Calculated properties

[DFT-PBEsol] BeZn6S4Te3 (Cm), Cd dopant on a Zn site (Cd_Zn) (site 3 of 6), 1 in 12: theoretical widest DOS gap near the Fermi level E_F = 0.971 eV, theoretical energy gap between occupied and unoccupied states = 0.971 eV
[r2SCAN+D4] Ga7Te10 (R32): theoretical widest DOS gap near the Fermi level E_F = 1.160 eV, theoretical energy gap between occupied and unoccupied states = 1.160 eV
[DFT-PBEsol] ordered Ba0.5Sr0.5Te (P4/mmm), neutral Sr-on-Ba antisite (Sr_Ba), 32-atom cell: theoretical widest DOS gap near the Fermi level E_F = 1.512 eV, theoretical energy gap between occupied and unoccupied states = 1.512 eV
[hybrid DFT (HSE06)] CdHg3ZnS5 (Cm): theoretical widest DOS gap near the Fermi level E_F = 0.928 eV, theoretical energy gap between occupied and unoccupied states = 0.928 eV
[DFT (r2SCAN)] Mg6SnO8 (Fm-3m): theoretical widest DOS gap near the Fermi level E_F = 4.663 eV, theoretical energy gap between occupied and unoccupied states = 4.663 eV
[vdW-DF-cx] GaBP2 (P3m1), Zn substituting for B (site 2 of 2), 1 in 8: theoretical widest DOS gap near the Fermi level E_F = 0.312 eV, theoretical energy gap between occupied and unoccupied states = 0.000 eV
[DFT (r2SCAN)] Sr3Sn2O7 (Cmcm): theoretical widest DOS gap near the Fermi level E_F = 3.143 eV, theoretical energy gap between occupied and unoccupied states = 3.143 eV
[r2SCAN+D3(BJ)] Y7AuO12 (P1), close pair: theoretical widest DOS gap near the Fermi level E_F = 2.159 eV, theoretical energy gap between occupied and unoccupied states = 2.159 eV
[DFT-PBEsol] 2H-copper gallium oxide: theoretical widest DOS gap near the Fermi level E_F = 0.951 eV, theoretical energy gap between occupied and unoccupied states = 0.951 eV [observed: CuGaO2 (phase not stated): optical gap 3.6 eV (direct absorption edge, at F and L points)]
[DFT (LDA)] HfZr2PtSe8 (P2/m), Te dopant on a Se site (Te_Se) (next to 2 Pt and 1 Zr), 1 in 16: theoretical widest DOS gap near the Fermi level E_F = 0.452 eV, theoretical energy gap between occupied and unoccupied states = 0.452 eV
[hybrid DFT (HSE06)] wolframite-type indium vanadate, Te dopant on a vanadium site (Te_V), 1 in 4 (remark: doubtful): theoretical widest DOS gap near the Fermi level E_F = 2.104 eV
[hybrid DFT (HSE06)] LiZrRhSn (F-43m): theoretical widest DOS gap near the Fermi level E_F = 1.782 eV, theoretical energy gap between occupied and unoccupied states = 1.782 eV
[evGW0@r2SCAN] α-PbO2-type GeO2 (Pbcn): theoretical widest DOS gap near the Fermi level E_F = 4.648 eV, theoretical energy gap between occupied and unoccupied states = 4.648 eV [observed: GeO2 (rutile, P42/mnm): band gap 4.68 eV]
[hybrid DFT (HSE06)] ordered Hg0.5Zn0.5Te (P1), neutral vacancy on the Te sublattice (V_Te) (site 1 of 6), 24-atom cell: theoretical widest DOS gap near the Fermi level E_F = 1.318 eV, theoretical energy gap between occupied and unoccupied states = 1.318 eV
[hybrid DFT (HSE06)] LaGaOS2 (Pbcm), As substituting for O, 1 in 8: theoretical widest DOS gap near the Fermi level E_F = 1.545 eV, theoretical energy gap between occupied and unoccupied states = 1.121 eV, M_tot per cell = 1 μB, largest atomic spin magnetic moment = 0.313 μB [observed: undoped LaGaOS2 (Pbcm): band gap 3.0 eV (diffuse reflectance)]
[DFT (LDA)] AgS2 (P2/c), neutral vacancy on the S sublattice (V_S) (site 2 of 2), 24-atom cell: theoretical widest DOS gap near the Fermi level E_F = 0.836 eV, theoretical energy gap between occupied and unoccupied states = 0.000 eV